According to r²SCAN+rVV10, Ba<sub>3</sub>AsP<sub>2</sub> (space group P-62m, No. 189) has a mean atomic volume of 34.0 Å³/atom.
At the r²SCAN+rVV10 level, chalcopyrite cadmium tin phosphide shows a mean atomic volume of 25.2 Å³/atom.
According to HSE, Ca2RuIrO6 (space group P21/c) has a mean atomic volume of 11.3 Å³/atom.
According to r²SCAN, Ba<sub>3</sub>Sb<sub>2</sub>O<sub>8</sub> (space group R-3m, No. 166) has a mean atomic volume of 17.6 Å³/atom.
At the r²SCAN level, FeCo3B4 (space group Pm) shows a mean atomic volume of 7.7 Å³/atom.
At the r²SCAN level, K3AlF6 (space group Fm-3m) shows a mean atomic volume of 15.6 Å³/atom.
According to r²SCAN+U, trirutile LiFe<sub>2</sub>F<sub>6</sub> (space group P4<sub>2</sub>nm, No. 102) has a mean atomic volume of 11.2 Å³/atom. When it is measured, the volume is 11.34 Å³/atom (diffraction).
At the r²SCAN level, V<sub>12</sub>FeGe<sub>3</sub> (space group Pmmm, No. 47) shows a mean atomic volume of 13.1 Å³/atom.
At the r²SCAN level, cubic potassium antimonide shows a mean atomic volume of 37.8 Å³/atom. Experiment gives it a volume of 38.29 Å³/atom (diffraction).
According to r²SCAN, Rh<sub>3</sub>Sn (space group P6<sub>3</sub>/mmc, No. 194) has a mean atomic volume of 15.1 Å³/atom.
According to r²SCAN, Li<sub>6</sub>Nb<sub>2</sub>O<sub>7</sub> (space group P-1, No. 2) has a mean atomic volume of 9.8 Å³/atom.
According to r²SCAN, NaSrP (space group P-62m, No. 189) has a mean atomic volume of 25.4 Å³/atom.
At the r²SCAN+rVV10 level, Heusler TmPd2Sn shows a mean atomic volume of 18.4 Å³/atom. Experimentally, it has a volume of 19.14 Å³/atom (diffraction).
At the r²SCAN+U level, ZrVO<sub>4</sub> (space group P2/c, No. 13) shows a mean atomic volume of 10.4 Å³/atom.
At the r²SCAN level, osmium disilicide (space group Cmce, No. 64) shows a mean atomic volume of 14.1 Å³/atom.
At the r²SCAN level, NiWO4 (space group P2/c) shows a mean atomic volume of 10.6 Å³/atom. In experiments on NiWO4 (P2/c), the volume is 10.65 Å³/atom (diffraction).
According to r²SCAN, silver lead pyrophosphate (space group P-1, No. 2) has a mean atomic volume of 13.9 Å³/atom. In the lab, it shows a volume of 14.17 Å³/atom (diffraction).
At the r²SCAN level, antiperovskite Nd3SnN (space group Pm-3m) shows a mean atomic volume of 25.0 Å³/atom.
According to r²SCAN, LiScSn<sub>2</sub> (space group P4/mmm, No. 123) has a mean atomic volume of 21.4 Å³/atom.
According to r²SCAN+rVV10, BaInSb (space group Pnma, No. 62) has a mean atomic volume of 36.1 Å³/atom.
According to r²SCAN, Sr<sub>4</sub>Zn<sub>3</sub>Ga (space group Pm, No. 6) has a mean atomic volume of 31.3 Å³/atom.
At the r²SCAN level, TbMgCo4 (space group F-43m) shows a mean atomic volume of 14.4 Å³/atom.
According to r²SCAN, InAsSe (space group Pnma, No. 62) has a mean atomic volume of 28.3 Å³/atom.
At the rev-vdW-DF2 level, HfTe3 (space group P21/m) shows a mean atomic volume of 28.8 Å³/atom.
According to r²SCAN, WFe2 (space group I4/mmm) has a mean atomic volume of 12.9 Å³/atom.
At the r²SCAN+rVV10 level, Pb3SnTe4 (space group Pm-3m) shows a mean atomic volume of 33.6 Å³/atom.
According to r²SCAN+rVV10, ZnSnSbP (space group Cc, No. 9) has a mean atomic volume of 26.3 Å³/atom.
At the r²SCAN+U level, Bi<sub>3</sub>FeO<sub>7</sub> (space group P2<sub>1</sub>, No. 4) shows a mean atomic volume of 13.9 Å³/atom.
According to r²SCAN, tetragonal Mn7AuN2 (space group P4/mmm, no. 123) has a mean atomic volume of 12.8 Å³/atom.
At the r²SCAN level, L12 FeNi<sub>3</sub> shows a mean atomic volume of 10.8 Å³/atom. Experimentally, FeNi3 (Pm-3m) has a volume of 11.14 Å³/atom (diffraction).
According to HSE, CsCoAlF<sub>6</sub> (space group Imma, No. 74) has a mean atomic volume of 14.8 Å³/atom.
According to r²SCAN, Pd<sub>8</sub>In (space group I4/mmm, No. 139) has a mean atomic volume of 15.3 Å³/atom.